Computed values

[DFT-r2SCAN] LaHg2 in P6/mmm: volume = 27 Å³/atom; vs expt.: volume 25.83 Å³/atom (diffraction)